First-principles data

Formula	Symmetry	System	Theory	Remark	Calculated Eg [eV]	measured
Cs2PdF6	P-3m1	pressurized to 20 GPa	rMGGAC	-	2.95	-
Nb2MoW	Ama2	-	WC	-	0.00	-
V2TiS5Te	P3m1	-	HSE06+D3(BJ)	-	0.00	-
MgNbZn2	Fm-3m	-	HSE06	-	0.00	-
Rh5Cd	P4/mmm	ε_[110] = -1.2%, uniaxial	r2SCAN	-	0.00	-
Ta2CrFe	Fm-3m	ε_biax = +3% in the (001) plane, all other strains zero	r2SCAN+rVV10	-	0.00	-
Rh3Sn	Pm-3m	-	TPSS	-	0.00	-
Sc2Rh3Ge	R-3m	-	r2SCAN	-	0.00	-
VRuCoSi3	R3m	(0001) plane strained biaxially by +1%	HISS	-	0.00	-
RbBTiO4	F-43m	-	DD-r2SCANH	-	7.33	-
BaLa	Cmmm	-	HSE06	-	0.00	-
PrMn2SiGe	Cmcm	-	HSE06	-	0.00	-
purple plague (AuAl2)	-	(111) plane strained biaxially by -1%	HSEsol+SOC	-	0.00	unstrained AuAl2 (Fm-3m): band gap 0 eV (a metal, no gap)
ordered Cs0.5K0.5H	R3m	-	vdW-DF	-	2.89	-
Cr2Ir	Fd-3m	-	r2SCAN	-	0.00	-
pyrophyllite dehydroxylate (Al2Si4O11)	-	(001) plane strained biaxially by +0.75%	GLLB-SC	-	8.41	-
MgCu2HfTe4	I-42m	-	LC-ωPBE	-	6.27	-
ZrMgSi	P-6m2	on the lattice of ZrZnSi	HSE06	-	0.00	-
CsKLi2ZrSe4	P2	-2% uniaxial strain along [100]	DD-PBE0	-	4.11	-
LaSi2Al2	I4/mmm	-	HISS	-	0.00	-
SrPb5Te6	C2/m	-	HSE06	-	1.57	-
Rb2S	P42/mnm	-	r2SCAN	-	1.55	-
Rb2NaInI4	P2/m	+1.5% biaxial strain in the (100) plane, other dimensions held	PBE0	-	4.19	-
SrGaTlS4	P4/nbm	-	r2SCAN0	-	3.67	-
KZn2BO3Cl2	R32	ε_biax = +1.5% in the (0001) plane, all other strains zero	PBE0	-	6.26	unstrained KZn2BO3Cl2 (R32): optical gap 6.42 eV (UV absorption edge)
rock-salt MgSe	Fm-3m	ε_[001] = -1.2%, uniaxial	GLLB-SC	-	3.85	unstrained MgSe (zinc blende, F-43m): band gap 4.05 eV (300 K)
GdIr2Si2	I4/mmm	(001) plane strained biaxially by +1%	HSEsol	-	0.00	-
In4GaPAs4	R3m	(0001) plane strained biaxially by +3%	rev-vdW-DF2	doubtful: the gap is so narrow that the bands may be crossed or inverted	0.06	-
CdBiS2Br	C2/m	-	HSE06	-	2.58	-
BBr3	P63/m	pressurized to 2 GPa	HSE06+D3	-	4.71	-
monoclinic wolframite-type CuWO4	P2/c	-	mTASK	not the ground state	0.42	CuWO4 (triclinic, wolframite-related, P-1): band gap 2.3 eV (300 K, optical absorption)
WN	Pnma	-	HISS	-	0.00	-